Formula & Symmetry & Case & experimental value & Method & Remark & Result \\
\hline
orthorhombic Ni2Pd2Si & Cmmm & superlattice with a 1 + 1 repeat & - & PET-OMat-S (machine-learned potential) & - & ΘD (elastic) 330.2 K \\
monoclinic CuPdSe2Te2 & P2 & superlattice with a 2 + 2 repeat & - & GGA-PBEsol & - & atomic volume 21.0 Å^3/atom \\
hexagonal AsAuBa & P6_3/mmc & - & a = 4.535, c = 9.027 Å (diffraction) & r²SCAN & - & mass density 8.229 g/cc; mean NN distance 2.922 Å; a 4.571 Å; c-axis length 9.126 Å; average distance between Ba and its 12 nearest neighbours 3.489 Å \\
A15 Mo3Ga & Pm-3n & - & volume 15.05 Å³/atom (35 K, diffraction) & PET-MAD-S 1.6 (machine-learned potential) & - & atomic volume 15.1 Å^3/atom \\
tetragonal AgZr4 & I4/mmm & - & - & HSEsol & - & computed bandgap 0.00 eV \\
PtAuNiGa & P4/mmm & 2 + 2 superlattice & - & rMGGAC & doubtful & DOS within ~0.4 eV of EF 0.673 states/eV per atom \\
CaAu2Sn2 & C2/m & - & - & PET-MAD-S 1.6 (machine-learned potential) & - & Voigt–Reuss–Hill shear modulus 16.53 GPa; Young's modulus (Voigt–Reuss–Hill average) 45.91 GPa; maximum phonon frequency at Γ (simulation cell) 163.7 cm⁻¹; ν (Hill average) 0.389; longitudinal acoustic velocity (polycrystalline average) 3.158 km s⁻¹; polycrystalline shear wave velocity 1.348 km s⁻¹ \\
TaTiNb4Mo6 & Cmmm & 1 + 1 superlattice & - & r²SCAN & - & atomic volume 16.5 Å^3/atom \\
monoclinic Ag2Ge3Pd2Sr2Zn & P2 & superlattice with a 2 + 2 repeat & - & HSE03 & - & computed bandgap 0.00 eV \\
orthorhombic Cr2Nb5V5 & Pmma & superlattice with a 2 + 2 repeat & - & GGA-PBEsol & - & enthalpy of formation 0.05 eV per atom \\
tetragonal AuCuIn2Pt4 & P4/nmm & superlattice with a 2 + 2 repeat & - & r²SCAN & - & atomic volume 16.2 Å^3/atom \\
CrGeO2 & R-3m & - & - & PET-OMat-S (machine-learned potential) & - & Voigt–Reuss–Hill shear modulus 62.10 GPa; Young's modulus (Voigt–Reuss–Hill average) 161.1 GPa; elastic constant C11 222.3 GPa; elastic constant C12 81.53 GPa; elastic constant C13 60.57 GPa; elastic constant C33 354.4 GPa \\
cubic barium zirconate & Pm-3m & - & volume 14.73 Å³/atom (diffraction) & PET-OMat-S (machine-learned potential) & - & atomic volume 15.2 Å^3/atom \\
SrIrRhB2 & P2/c & 2 + 2 superlattice & - & SevenNet-l3i5 (machine-learned potential) & - & compression modulus 145 GPa \\
hexagonal bismuth indate & P6_3/mmc & - & - & r²SCAN & - & me* 0.44 m₀ \\
Ag & Im-3m & - & - & LDA & - & DOS within ~0.4 eV of EF 0.265 states/eV per atom \\